ZrMnPt₂ [Pmmm, no. 47] was studied in r2SCAN (remark: not the ground state), where its density of states N(E) averaged over approximately E_F ± 0.4 eV equals 0.790 states/eV per atom and its max. atomic spin moment m_s equals 3.646 μB.

KSbI₄ [C2/m, no. 12] (+1.5% biaxial strain in the (100) plane) was studied in DD-RSH-CAM, where its computed band gap equals 2.5 eV.

In the lab, Cu3SbS4 (I-42m) shows a formation enthalpy of -248 kJ/mol, or -0.321 eV/atom (powder, 298 K, EMF). Within MACE-MPA-0 (machine-learned potential), Cu₃SbS₄ [P4̄3m, no. 215] is found to have an E_f of -0.2 eV atom⁻¹.

In the lab, Y2O3 (Ia-3) shows a formation enthalpy of -1905 kJ/mol (cubic, 298 K). Within SevenNet-0 (machine-learned potential), C-type Y₂O₃ is found to have an E_f of -3.6 eV atom⁻¹.

SnPt₄Se₁₀ [C2/m, no. 12] (at 3 GPa) was studied in r2SCAN+D3(BJ), where its volume equals 21 Å3/atom.

Within PET-OMat-S (machine-learned potential), Ca2FeNi3P4 [P-4m2] (remark: not the ground state) is found to have a single-crystal elastic constant C44 of 69.76 GPa, a Poisson's ratio (Voigt–Reuss–Hill average) of 0.281, a longitudinal wave velocity of the polycrystalline aggregate of 6.153 km s⁻¹, a v_t (polycrystal) of 3.398 km s⁻¹ and a θ_D from the mean sound velocity of 461.9 K.

TiFeRhGe [F-43m] (on the lattice of MnFeRhGe) was studied in MACE-MPA-0 (machine-learned potential), where its modulus of rigidity (Hill average) equals 69.40 GPa, its VRH Young's modulus equals 190.9 GPa, its single-crystal elastic constant C11 equals 312.2 GPa, its single-crystal elastic constant C12 equals 226.5 GPa, its single-crystal elastic constant C44 equals 95.82 GPa and its Poisson's ratio (Voigt–Reuss–Hill average) equals 0.375.

Ba₂NiF₆ [I4/mmm, no. 139] was studied in mBEEF, where its magnetic moment equals 0.2 Bohr magnetons per atom.

Sc₂SbSe [R3̄m, no. 166] was studied in MACE-MPA-0 (machine-learned potential), where its volume equals 23 Å3/atom.

SiSe2 [P-3m1] was studied in PBEsol+D3(BJ), where its modulus of rigidity (Hill average) equals 36.34 GPa, its VRH Young's modulus equals 89.03 GPa, its single-crystal elastic constant C11 equals 177.6 GPa, its single-crystal elastic constant C12 equals 41.99 GPa and its single-crystal elastic constant C13 equals 18.07 GPa.

Within PBEsol, Au₃AsSSe₃ [Cm, no. 8] is found to have a ⟨d_NN⟩ (Au site, 4-fold coordination) of 2.519 Å.

Within r2SCAN, BaSrScFeO₆ [F4̄3m, no. 216] (remark: doubtful) is found to have a hole effective mass (harmonic mean over directions) of 1.248 m_e.

ZrCo₅ [F4̄3m, no. 216] (-3.6% uniaxial strain along [111]) was studied in PBEsol, where its density of states N(E) averaged over approximately E_F ± 0.2 eV equals 1.282 states/eV per atom, its electron spin polarization in an energy window around E_F equals -69.57 %, its max. atomic spin moment m_s equals 1.645 μB, its E_MAE (easy axis > 0) equals -0.065 meV per atom, its MCA energy density (+ easy axis, − easy plane) equals -0.870 MJ/m³ and its orbital magnetic moment μ_L of the most magnetic species equals 0.069 μB.

BaFeSbO₆ [P312, no. 149] (spins alternating (0001) planes) was studied in PBEsol, where its computed band gap equals 0.7 eV.

Co₂In₂SnSb [R3m, no. 160] was studied in PBEsol (remark: without LO-TO splitting), where its highest phonon wavenumber at q = 0 (without LO–TO splitting) equals 202 cm⁻¹.

VCrB₂ [Amm2, no. 38] (+2.25% biaxial strain in the (001) plane) was studied in r2SCAN, where its volume equals 9 Å3/atom.